First-principles data

Task: estimate the LAK result for TaVO5 (P21/m).
Answer: calculated band gap 1.93 eV

Task: estimate the MACE-MPA-0 (machine-learned potential) result for FePtNi2 (P4mm).
Answer: elastic constant C44 122.6 GPa, Poisson's ratio (Hill average) 0.309, longitudinal speed of sound in a polycrystal 5.250 km/s, transverse speed of sound in a polycrystal 2.760 km/s and elastic Debye temperature 394.8 K

Task: estimate the GW (G0W0@PBE) result for CdZnSSe (P3m1) (-2.25% biaxial strain in the (0001) plane).
Answer: calculated smallest direct gap 1.548 eV
In the lab, Cd0.5Zn0.5S0.5Se0.5 (wurtzite, P63mc) shows a band gap of 2.45 eV (film, 300 K, optical transmission).

Q: What does DFT-PBEsol give for TiO2 (P42/nmc) (at 7.5 GPa)?
A: The volume is 9.3 Å³/atom.
Experimentally, TiO2 (P42/mnm) at ambient pressure has a volume of 10.39 Å³/atom (diffraction).

Q: What does hybrid DFT (HSE06) give for La3AgSiS7 (P63) (-1.5% biaxial strain in the (0001) plane)?
A: The calculated smallest direct gap is 3.146 eV.

Task: estimate the SevenNet-l3i5 (machine-learned potential) result for SnGe2SiO8 (P3).
Answer: volume 19.0 Å³/atom

Q: What does DFT-PBE give for antifluorite Na2Se (Fm-3m)?
A: The calculated band gap is 2.02 eV.

Task: estimate the PET-OMat-S (machine-learned potential) result for Rb2TaCl6 (Fm-3m).
Answer: shear modulus (Hill average) 5.54 GPa, Young's modulus (Hill average) 14.40 GPa, elastic constant C11 16.70 GPa, elastic constant C12 9.66 GPa, elastic constant C44 7.51 GPa and Poisson's ratio (Hill average) 0.300

Q: What does DFT-PBEsol give for Co2Ni3Si10 (R-3m) (+1% uniaxial strain along [0001])?
A: The lattice constant a is 3.765 Å, the lattice constant c is 46.77 Å, the density is 4.987 g/cm³, the mean distance to the nearest neighbour is 2.294 Å, the shortest distance from Ni to its first shell of neighbours is 2.305 Å and the longest distance from Ni to its first shell of neighbours is 2.389 Å.

Task: estimate the vdW-DF-cx result for spinel LiZnNbO4.
Answer: hole mass (harmonic mean over directions) 2.551 m_e

Task: estimate the DFT-PBE result for VNbO4 (Imm2) (remark: doubtful).
Answer: density of states within about 0.2 eV of the Fermi level 0.174 states/eV per atom and spin polarisation near the Fermi level 85.48 %

Task: estimate the WC result for Ni3CuIn2 (P-6m2) (at 12 GPa).
Answer: density of states within about 0.2 eV of the Fermi level 0.483 states/eV per atom

Task: estimate the DFT-PBEsol result for YIn2AlO6 (R3) (+0.8% uniaxial strain along [0001]).
Answer: electron effective mass 0.30 m_e

Q: What does DFT-PBEsol give for Na2MgSn (P63/mmc)?
A: The lowest optical phonon at the zone centre (negative if imaginary) is 47.82 cm⁻¹.

Task: estimate the DFT (r2SCAN) result for InSbPAs (Pmm2) (remark: doubtful: it relaxed to a cell whose proportions differ from the given one's by over 8%).
Answer: volume 24.1 Å³/atom

Q: What does DFT (r2SCAN) give for C40 TaSi2 (P6222)?
A: The density is 9.108 g/cm³, the mean distance to the nearest neighbour is 2.566 Å, the lattice constant a is 4.780 Å, the lattice constant c is 6.555 Å and the shortest distance from Ta to another atom is 2.603 Å.
In experiments on TaSi2 (P6222), the density is 9.1 g/cm³ (ceramic, 298 K) and a = 4.784, c = 6.57 Å (hexagonal).

Task: estimate the rev-vdW-DF2 result for PbSnO2 (P4/nmm).
Answer: electron effective mass 0.31 m_e

Q: What does DFT (r2SCAN) give for Li6O2ClBr (P4/mmm) (+1% biaxial strain in the (001) plane)?
A: The electron effective mass is 0.44 m_e.

Task: estimate the DFT (r2SCAN) result for ordered W0.8Mo0.2N (P-6m2) (+0.5% uniaxial strain along [0001]).
Answer: volume 10.3 Å³/atom

Task: estimate the DFT (r2SCAN) result for ZnV3O7 (R-3).
Answer: magnetic moment 0.00 μB/atom

Q: What does DFT-PBE give for ZrTi6N7 (R-3m) (at 5 GPa)?
A: The density of states within about 0.4 eV of the Fermi level is 0.410 states/eV per atom.

Task: estimate the DFT (LDA) result for NiAg (R-3m).
Answer: magnetic moment 0.07 μB/atom

Task: estimate the DFT-PBE result for Sc3InAlN5 (R3m) (+2% uniaxial strain along [1-100]) (remark: doubtful).
Answer: electron effective mass 0.47 m_e

Task: estimate the DFT-PBE result for Mn5B2Si (I4/mcm).
Answer: largest spin moment on one atom 1.710 μB

Q: What does SevenNet-0 (machine-learned potential) give for ScB2N3 (R32) (remark: doubtful: it includes the strain energy of another functional's geometry)?
A: The formation energy is -1.03 eV/atom.

Q: What does DFT-PBE give for PtAu (P-6m2)?
A: The lattice constant a is 2.825 Å, the lattice constant c is 4.846 Å, the density is 19.44 g/cm³, the mean distance to the nearest neighbour is 2.825 Å and the shortest distance from Au to another atom is 2.825 Å.

Q: What does PET-OMAD-S (machine-learned potential) give for TaCu (P4/mmm)?
A: The bulk modulus is 177 GPa.

Task: estimate the DFT (r2SCAN) result for Mn3PtC (P-4m2).
Answer: density of states within about 0.4 eV of the Fermi level 0.415 states/eV per atom and largest spin moment on one atom 3.534 μB

Task: estimate the MACE-MPA-0+D3(BJ) (machine-learned potential) result for wurtzite BeO (P63mc).
Answer: volume 6.9 Å³/atom
Experiment gives BeO (P63mc) a volume of 6.90 Å³/atom (diffraction).

Task: estimate the DFT (r2SCAN) result for InAl5N6 (Cm) (+2.4% biaxial strain in the (100) plane).
Answer: calculated smallest direct gap 3.123 eV

Q: What does GFN1-xTB (tight binding) give for WMoS2Se2 (P3m1) (remark: doubtful: it relaxed to a cell whose proportions differ from the given one's by over 8%)?
A: The volume is 18.1 Å³/atom.

Task: estimate the DFT-PBEsol result for CdCePd (P-62m).
Answer: density of states within about 0.2 eV of the Fermi level 2.686 states/eV per atom, spin polarisation near the Fermi level 56.53 % and largest spin moment on one atom 0.495 μB